First-principles data

Crystal, Symmetry, measured, Theory, V/N [Å³/atom]
FeNi3B4, "Pm, no. 6", -, PBEsol, 7.8
lead dibromide (PbBr2), "P4_2/mnm, no. 136", PbBr2 (Pnma): volume = 30.32 Å³/atom (diffraction), PBEsol, 37.3
ordered Si0.5Ge2.5N4, "R-3m, no. 166", -, PBE, 9.9
ordered Mo0.5W0.5O3, "P4mm, no. 99", -, PET-OMat-S (machine-learned potential), 14.3
InGaSe2, P4/mmm, -, PBEsol, 22.4
Pt6Ge2Si, P-6, -, PBEsol, 14.9
zinc tin antimonide (ZnSnSb2), "P-4m2, no. 115", -, PBEsol, 25.8
α-LiBi, -, -, PBE, 24.1
ordered CdSe0.5Te0.125S0.375, "R3m, no. 160", -, PET-OMAD-S (machine-learned potential), 27.5
TiVW2N2, "Imm2, no. 44", -, PET-OMAD-S (machine-learned potential), 11.4
ordered Hg0.2Zn0.8Se0.8Te0.2, "Imm2, no. 44", -, SevenNet-l3i5 (machine-learned potential), 26.1
InAlO3, "R3c, no. 161", -, PBE, 10.6